DFT results

YPo (R-3m); r2SCAN; volume per atom: 31.8 Å³ per atom [expt.: YPo (Fm-3m): volume = 30.53 Å³/atom (diffraction)]
C2H6N4Se2 (P2_1/c, monoclinic), +1% equibiaxial strain in (001); rVV10; volume per atom: 11.5 Å³ per atom
KZn4Bi3 (P4/mmm, tetragonal); PBEsol; volume per atom: 27.3 Å³ per atom
cubic BaTiO3 (Pm-3m), at 16 GPa; r2SCAN; volume per atom: 11.9 Å³ per atom [expt.: BaTiO3 (Pm-3m) at ambient pressure: volume = 12.89 Å³/atom (diffraction)]
C2H6Zn (P2_1/c, monoclinic); r²SCAN+D4; volume per atom: 9.4 Å³ per atom
MoNbS4 (Pmma, orthorhombic); rVV10; volume per atom: 19.3 Å³ per atom
PtAg3Cu4 (Pmm2, orthorhombic), +1.5% equibiaxial strain in (100); MACE-MPA-0 (machine-learned potential); volume per atom: 14.9 Å³ per atom
TiSnSe (P4/nmm, tetragonal); PET-OMAD-S (machine-learned potential); volume per atom: 19.7 Å³ per atom
MnFeGe2 (P4/mmm, tetragonal); N12; volume per atom: 11.8 Å³ per atom
orthorhombic FeS2; rev-vdW-DF2; volume per atom: 13.4 Å³ per atom [expt.: volume = 13.61 Å³/atom (diffraction)]
ZrCo3 (Pm-3m, cubic); SevenNet-l3i5 (machine-learned potential); volume per atom: 13.2 Å³ per atom
TaCu (Cmcm); MACE-MPA-0 (machine-learned potential) (remark: doubtful: it relaxed to a cell whose proportions differ from the given one's by over 8%); volume per atom: 15.1 Å³ per atom